As measured, unstrained Ta2O5 (Pmmm) has a volume of 12.73 Å³/atom (diffraction). Ta2O5 in Pmmn (-2.25% uniaxial strain along [010]) was studied in PET-OMAD-S (machine-learned potential), where its volume equals 14 Å³ per atom.